Computed values

## δ-AuSn (P6_3/mmc), under uniaxial strain of +0.75% in the [0001] direction
PBEsol results
atomic volume: 22.6 Å³/atom
observed: unstrained AuSn (P63/mmc): volume = 22.35 Å³/atom (diffraction)

## Hg2Pb2SSe3 (P3m1)
PBEsol results
ΔEf: -0.26 eV per atom

## LiCu3ZrTe4 (P-43m)
LAK results
absorption edge at α = 10 μm⁻¹: 2.215 eV
reflectance (589 nm): 34.22 %
RI at 589 nm: 3.806
extinction coefficient k at 589 nm: 0.218
RI at 193 nm: 2.216
extinction coefficient k at 193 nm: 1.756

## RbRhS2 (R-3m)
PET-OMat-S (machine-learned potential) results
isotropic shear modulus μ (Hill approximation): 33.26 GPa
Young's modulus (Voigt–Reuss–Hill average): 84.55 GPa
elastic modulus C11: 129.1 GPa
elastic modulus C12: 36.83 GPa
elastic modulus C13: 37.57 GPa
elastic modulus C33: 83.35 GPa

## WAs2 (C2/m)
RPA@r²SCAN results
ΔEf: -0.12 eV per atom

## RbGeBi (P63mc)
r2SCAN results
cell parameter a: 4.314 angstrom
length of lattice vector c: 13.53 angstrom
crystallographic density Dx: 5.591 g/cm^3
mean nearest-neighbor separation: 3.081 angstrom
d_min(Rb–first shell): 3.573 angstrom
maximum first-shell bond length around rubidium: 4.314 angstrom

## InSbF6 (C2/m), +3% axial strain along [100] at fixed cross-section
r2SCAN results
remark: doubtful
CBM effective mass: 0.57 m0

## Ni3AlS4 (I-42m)
r2SCAN results
density of electronic states g(E) within roughly 0.2 eV on either side of the Fermi level: 0.850 states/eV per atom